Calculated properties

r2SCAN meta-GGA predicts that wurtzite CdO (P63mc) (+3% biaxial strain in the (10-10) plane) has an energy relative to the unstrained cell of 6.352 meV/atom and a mean in-plane stress, positive in tension of 2.209 GPa.
When unstrained MgSe (zincblende, F-43m) is measured, the band gap is 4.0 eV. r2SCAN meta-GGA gives B1 MgSe (-2% isotropic strain within the (001) plane) a computed smallest direct gap of 3.552 eV.
DFT (PBEsol) predicts that SnSi₅ (I4̄m2, No. 119) (at 4.5 GPa) has a volume of 21.1 Å³/atom.
HISS gives Ga₅N₃As₂ (R3m, No. 160) (at 7.5 GPa) a volume of 14.3 Å³/atom.
Experiment gives Ag3In (alloy, P63/mmc) a Young's modulus of 82.3 GPa (303 K, nanoindentation). r2SCAN meta-GGA gives Ag₃In (P6̄m2, No. 187) a density of states within about 0.2 eV of the Fermi level of 0.245 states/eV per atom, a shear modulus (Hill average) of 22.51 GPa, a Young's modulus (Hill average) of 61.97 GPa, an elastic constant C11 of 104.0 GPa, an elastic constant C12 of 72.72 GPa and an elastic constant C13 of 67.26 GPa.
r²SCAN+D3(BJ) gives Zr3SSe3Te2 (P3m1) (remark: without LO-TO splitting) a highest zone-center phonon of 299 cm-1.
PET-MAD-S 1.6 (machine-learned potential) predicts that Ga₃SbN₂ (Cmc2₁, No. 36) has a lowest optical phonon at the zone centre (negative if imaginary) of 73.37 cm⁻¹.
SevenNet-0 (machine-learned potential) gives Sc6CoIr3Sn2 (I4mm) a bulk modulus of 107 GPa.